Calculated properties

crystal & space group & system & functional & atomic volume [Å³/atom] & experiment \\
\hline
ScNi4Cu & F-43m & at 4 GPa & DFT-PBEsol & 11.8 & - \\
W4SeTe7 & Cm & -1.6% uniaxial strain along [001] & r2SCAN+rVV10 & 24.8 & - \\
Ba2P2O7 & C2/m & - & r2SCAN+D3(BJ) & 16.5 & Ba2P2O7 (Pnma): volume = 16.33 Å³/atom (298 K, diffraction) \\
In$_{2}$S$_{3}$ & C2/m & +2% biaxial strain in the (001) plane & DFT (LDA) & 22.8 & unstrained In2S3 (R-3c): volume = 21.83 Å³/atom (diffraction) \\